Computed values

At the HISS level, CdZn2S2Se (space group C222, #21) (+1% biaxial strain in the (001) plane) shows a computed electronic band gap of 2.4 eV. At the rVV10 level, Ti2RuPtGa2 (space group P-6m2, #187) shows a computed electronic band gap of 0.0 eV. According to HISS, CdThF6 (space group Fm-3m, #225) has a computed electronic band gap of 8.4 eV. According to PBEsol, layered hexagonal MgMoN2 has a computed electronic band gap of 0.7 eV. At the DD-RSH-CAM level, MoSnO4 (space group P213, #198) (+3% biaxial strain in the (001) plane, other dimensions held) shows a computed electronic band gap of 5.0 eV. At the r2SCAN level, NbV2C (space group Cmcm, #63) shows a computed electronic band gap of 0.0 eV. At the HSE06 level, TlSiTe3 (space group P-31m, #162) shows a computed electronic band gap of 0.0 eV. At the HSE06 level, Mn2P (space group I4/mcm) (+1.2% shear strain between [001] and [110]) shows a computed electronic band gap of 0.0 eV. In experiments on unstrained Mn2P (P-62m), the band gap is 0 eV (a metal, no gap). At the HSE06 level, ScGeNO2 (space group Imma, #74) shows a computed electronic band gap of 2.5 eV. According to HSE06, HfNiBi (space group F-43m, #216) (+3% biaxial strain in the (110) plane) has a computed electronic band gap of 0.0 eV. According to HSE06, RbK2P (space group Fm-3m, #225) has a computed electronic band gap of 1.7 eV. At the HSE06 level, BN (space group P-6m2) shows a computed electronic band gap of 5.7 eV. In the lab, it shows an optical gap of 6.04 eV (deep-UV cryogenic micro-photoluminescence of the exciton). According to AM05+U, CdZn2S3 (space group R3m, #160) has a computed electronic band gap of 1.7 eV. According to HSE06, LaRhPoO6 (space group P312) has a computed electronic band gap of 2.1 eV. At the HISS level, BaCdAu2Zn (space group F222) shows a computed electronic band gap of 0.0 eV. According to HSE06+D3, ClBr (space group P21/c, #14) has a computed electronic band gap of 3.2 eV. According to HSE06, La2PtGe3 (space group Imm2) (on the lattice of La2PtSi3) has a computed electronic band gap of 0.0 eV. According to B3LYP+SOC, Cd6ZnSe7 (space group R3m, #160) (on the lattice of Cd6ZnS7) has a computed electronic band gap of 1.9 eV. According to HSE06, aluminum nitride (AlN) has a computed electronic band gap of 5.6 eV. Measurements on it find a band gap of 6.2 eV (wurtzite, 300 K, direct). At the PBEsol level, NaSrAlH6 (space group F-43m, #216) (+4.5% shear strain between [001] and [110]) shows a computed electronic band gap of 2.4 eV. At the HSEsol level, AlB2P2Sb (space group P3m1) shows a computed electronic band gap of 1.0 eV. According to LDA, BaIr2BP (space group I4mm) has a computed electronic band gap of 0.0 eV. At the LDA level, Sc3AlN4 (space group Pm-3m, #221) (at 20 GPa) (remark: doubtful: the gap is so narrow that the bands may be crossed or inverted) shows a computed electronic band gap of 0.1 eV. At the HSE06 level, Fr2CuAgTiS4 (space group C222) (-2% uniaxial strain along [010]) shows a computed electronic band gap of 2.6 eV. At the HSE12 level, PtAu5 (space group C2/m) shows a computed electronic band gap of 0.0 eV. At the HSE06 level, PtAu2Zn (space group P4mm, #99) (on the lattice of NiAu2Zn) shows a computed electronic band gap of 0.0 eV. At the PBEsol level, W4Nb3 (space group I4/mmm) shows a computed electronic band gap of 0.0 eV. At the PBEsol level, Sc3Bi2S (space group Immm, #71) shows a computed electronic band gap of 0.0 eV. According to DD-r2SCANH+SOC, Mg4BiSbN6 (space group Cm, #8) has a computed electronic band gap of 2.5 eV. At the OFR2 level, Pd2Ni (space group I4/mmm) shows a computed electronic band gap of 0.0 eV. According to r2SCAN, nickel monosilicide (NiSi) (space group C2/m, #12) has a computed electronic band gap of 0.0 eV. In experiments on NiSi (Pnma), the band gap is 0 eV (metallic, no gap). At the DD-r2SCANH+SOC level, TlLiMg3O4 (space group Cm, #8) shows a computed electronic band gap of 4.7 eV.